First-principles data

When GaIn$_2$AlO$_6$ (P$\bar{6}$m2) is calculated with PBE, the mean electron mass is 0.22 m_e.

We ran GFN1-xTB (tight binding) on Ti$_3$C$_2$ (R3m) (biaxially strained by +3% in the (0001) plane) and found that its volume is 12.0 Å³/atom.

When SnNiYSb (I$\bar{4}$2d) is calculated with PBE, the energy of formation is -0.43 eV/atom.

We ran PET-OMAD-S (machine-learned potential) on α-CdSO4 ((001) biaxial strain, ε = -1.5%) (remark: without LO-TO splitting) and found that its top optical phonon is 1117 cm-1.

When WTaCSi (C2/m) is calculated with MACE-MPA-0 (machine-learned potential), the shear modulus (Hill average) is 92.65 GPa, the Young's modulus (Hill average) is 248.2 GPa, the Poisson's ratio (Hill average) is 0.339, the longitudinal speed of sound in a polycrystal is 5.415 km/s, the transverse speed of sound in a polycrystal is 2.670 km/s and the elastic Debye temperature is 380.2 K.

We ran RPBE on VTa$_3$N$_4$O$_4$ (Cm) (under uniaxial strain of +1.5% in the [010] direction) and found that its volume is 13.5 Å³/atom.

When Co5Rh (Pmm2) is calculated with MACE-MPA-0 (machine-learned potential), the shear modulus (Hill average) is 96.73 GPa and the Young's modulus (Hill average) is 251.0 GPa.

We ran PW91 on In$_6$P$_3$As$_2$Sb (P3m1) (biaxially strained by -1% in the (0001) plane) and found that its energy relative to the unstrained cell is 1.952 meV/atom and its mean in-plane stress, positive in tension is -1.128 GPa.

We ran PBEsol on PbNbO3 (Pm-3m) and found that its volume is 13.2 Å³/atom.

We ran PET-MAD-S 1.6 (machine-learned potential) on NbN (I4$_1$md) and found that its bulk modulus is 298 GPa. In experiments on NbN (hexagonal epsilon-NbN, P63/mmc), the bulk modulus is 373.3 GPa (ceramic, 300 K, ultrasonic interferometry).

We ran mBJ on ZnMgO$_2$ (R$\bar{3}$m) (under uniaxial strain of +2% in the [1$\bar{1}$00] direction) and found that its calculated smallest direct gap is 4.710 eV. In experiments on ZnMgO2 (alloy, P63mc), the band gap is 4.5 eV (film).

When ferroelectric NaNO$_2$ (biaxially strained by -1.2% in the (100) plane) is calculated with PBE+D4, the volume is 13.4 Å³/atom. Experimentally, unstrained NaNO2 (Imm2) has a volume of 13.00 Å³/atom (30 K, diffraction).